Computed values

Calculations on C10H8Br2F2Sb2Ni (P-1) (on the lattice of C10H8Br2F2Sb2Pt) with BEEF-vdW yield a magnetization M of 0.05 Bohr magnetons per atom.
With r2SCAN, we obtain for cubic AlFe₇ (#225) (using the Ni₇Al cell parameters) an electronic DOS in a window of about ±0.2 eV centered on the Fermi energy of 0.639 states/eV per atom, a spin polarisation of the electronic states near the Fermi level of -49.31 %, an elastic tensor component C11 of 189.1 GPa, an elastic tensor component C12 of 304.8 GPa, an elastic tensor component C44 of 100.5 GPa and a largest local magnetic moment (spin contribution) of 2.691 Bohr magnetons.
Calculations on trigonal Mg₂SrTe₃ (#164) with LDA yield a me* of 0.26 m_e.
With rev-vdW-DF2, we obtain for trigonal In₄SnSe₇ (#164) a bulk modulus of 38 GPa.
With HSE06+D3, we obtain for orthorhombic H₅NCl₂ (#44) an average volume per atom of 13.9 Å³ per atom.
Calculations on tetragonal AlCo₄Ti₅ (#123) with EAM (force field) (remark: doubtful: it relaxed to a cell whose proportions differ from the given one's by over 8%) yield a frequency of the lowest Γ-point optical mode (negative values denote imaginary frequencies) of 59.70 cm-1.
With vdW-DF, we obtain for tetragonal Bi₂Cd₄O (#139) (using the Ca₄Bi₂O cell parameters) a computed bandgap energy of 0.00 eV.
Calculations on monoclinic La₂Ru₂CPb₂ (#12) (under 0.5 GPa) with TASK yield an electronic DOS in a window of about ±0.2 eV centered on the Fermi energy of 0.435 states/eV per atom.
Calculations on trigonal In₃Au₃Ni₃Pd (#156) with SevenNet-l3i5 (machine-learned potential) yield an E_f of -0.14 eV/atom.
With r2SCAN+SOC, we obtain for rhombohedral Mn₂S₃ (#167) (under 6 GPa) an electronic DOS in a window of about ±0.2 eV centered on the Fermi energy of 0.409 states/eV per atom, a largest local magnetic moment (spin contribution) of 2.596 Bohr magnetons and a highest atom-resolved orbital moment mL in absolute value of 0.005 Bohr magnetons.
Calculations on orthorhombic SnCu₂Te₃ (#44) ((010) biaxial strain, ε∥ = +1.5%, ε⊥ = 0) with TM yield an electronic DOS in a window of about ±0.2 eV centered on the Fermi energy of 0.129 states/eV per atom.
With LDA, we obtain for rhombohedral SnMnTlKI₆ (#146) an average volume per atom of 36.5 Å³ per atom.
Calculations on orthorhombic RhPdBaGe₂ (#22) with PBEsol yield an electronic DOS in a window of about ±0.4 eV centered on the Fermi energy of 0.589 states/eV per atom.
With TM, we obtain for tetragonal Co₂SrSiGe (#107) (using the SrRh₂SiGe cell parameters) a magnetization M of 0.15 Bohr magnetons per atom.
Calculations on monoclinic Hf₂GeSiO₈ (#10) with DD-RSH-CAM yield a computed smallest valence-to-conduction band gap at the same k-point of 4.762 eV.
Calculations on monoclinic BiCdI (#11) with rVV10 yield a hole effective mass (harmonic mean over directions) of 0.340 m_e, a G_Hill of 7.66 GPa, a Young's modulus E in the Hill approximation of 20.37 GPa and a Poisson's ratio (Hill) of 0.330.
Calculations on tetragonal Ni₃Pt₃GeSi₂ (#119) with MACE-MPA-0 (machine-learned potential) yield a frequency of the lowest Γ-point optical mode (negative values denote imaginary frequencies) of 58.57 cm-1.
With HSE06, we obtain for Y4SiPTeSe (P2/m) a computed bandgap energy of 0.00 eV.
With r2SCAN+rVV10, we obtain for Sr4CoNi3Ga8 (Cm) an electronic DOS in a window of about ±0.4 eV centered on the Fermi energy of 0.526 states/eV per atom.
Calculations on beta-berlinite (AlPO₄) with HSE06 yield an average volume per atom of 14.2 Å³ per atom. When AlPO4 (P3121) is measured, the volume is 12.86 Å³/atom (diffraction).
With OFR2, we obtain for 36H-SiC an E_f of -0.29 eV/atom. Experiment gives SiC (phase not stated) a formation enthalpy of -0.338 eV/atom (298 K).
Calculations on Cd6Zn4Se2TeS7 (Pm) with r2SCAN yield an E_f of -0.76 eV/atom.
With TPSSh, we obtain for Pb4SSe2Te (P2/m) a computed bandgap energy of 0.63 eV.
With r2SCAN, we obtain for SrZrTeO6 (P312) a hole effective mass (harmonic mean over directions) of 5.276 m_e, a G_Hill of 44.62 GPa, a Young's modulus E in the Hill approximation of 115.9 GPa, an elastic tensor component C11 of 220.7 GPa and an elastic tensor component C12 of 113.6 GPa.